Calculated properties

compound, space group, case, method, remark, electron affinity χ [eV], measured
Ga2AsI, Cm, "sheet, 1 layer", PBEsol+D3(BJ), doubtful, 4.34, -
tetragonal CuBiOTe, P4/nmm, "(100) facet, film thickness 8.1 Å", DFT-PBE, -, 3.69, -
rock-salt BaO, Fm-3m, "(110) facet, film thickness 9.9 Å", DFT-PBE, -, 1.30, "BaO (Fm-3m): electron affinity = 0.6 eV (approximate, oxide cathode, photoemission and absorption thresholds)"
BiSbTe3, -, "neutral Bi-on-Sb antisite in a sheet, 20-atom cell", HSE06@PBE, -, 4.03, -
rhombohedral ordered Cd0.5Hg0.5Te, R3m, "(11-20) facet, film thickness 9.2 Å", hybrid DFT (HSE06), -, 3.87, -
gamma-TeO2, P212121, "(010) surface, 7.7 Å film", DFT-PBE, -, 2.89, -
monoclinic ordered Sn0.5Ge0.5O2, P21/c, "(010) facet, film thickness 9.4 Å", DFT-PBEsol, -, 6.56, -
cotunnite SrF2, -, "(010) facet, film thickness 7.5 Å", DFT-PBEsol, -, 1.11, -
orthorhombic ordered InTe0.5S0.5, Pmn21, "(100) facet, film thickness 6.4 Å", DFT-PBE, -, 4.89, -
orthorhombic CrCS, Pmn21, "(100) facet, film thickness 4.3 Å", DFT (LDA), doubtful: the cell's symmetry or starting geometry may have kept it from a lower structure, 4.10, -
wurtzite ZnSe, -, "(10-10) facet, film thickness 7.0 Å", DFT (LDA), -, 4.18, ZnSe (F-43m): electron affinity = 4.09 eV (300 K)
trigonal ordered Sc0.5Ga0.5N, P3m1, "(11-20) facet, film thickness 10.1 Å", hybrid DFT (HSE06), -, 2.01, -
orthorhombic LiGaS2, -, "(110) facet, film thickness 10.1 Å", DFT (r2SCAN), -, 3.20, -
GeAsSe, Pnna, "sheet, 1 layer", HSE06@PBE, -, 3.43, -
wurtzite AlSb, P63mc, "(11-20) facet, film thickness 8.7 Å", HSE06@PBE, -, 3.54, "AlSb (zincblende, F-43m): electron affinity = 3.65 eV"
ZnSiAsSb, -, "thin (11-20)-oriented layer, ≈8-Å-thick layer with the outermost As substituted by Bi, indices in the ordered crystal's lattice basis", PW91, -, 4.29, -
cuprite (Cu2O), -, "(111) facet, film thickness 4.9 Å", HSEsol, -, 4.07, "Cu2O (cuprite, Pn-3m): electron affinity = 3.3 eV (approximate)"
trigonal InGaBP3, P3m1, "(11-20) facet, film thickness 7.5 Å", DFT (r2SCAN), -, 4.20, -
Sn3ZnO4, -, 2D slab, HSE06@PBE, doubtful, 2.14, -
rhombohedral InCu3O2, R-3m, "(0001) facet, film thickness 6.5 Å", DFT-PBE, -, 3.73, -
InN, F-43m, "(110) surface, 5.3 Å film", DFT-PBE, -, 4.56, InN (P63mc): electron affinity = 5.8 eV (approximate)
rhombohedral InSe, R3m, "2D slab, thickness of 2 layers", DFT (LDA), -, 4.79, "InSe (layered, R3m): electron affinity = 4.45 eV (few layers)"
rhombohedral ordered ZnSe0.5Te0.5, R3m, "(11-20) facet, film thickness 4.1 Å", DFT (r2SCAN), -, 2.95, -
MgGeAs2, I-42d, "(110) surface, 4.2 Å film", hybrid DFT (HSE06), -, 4.08, -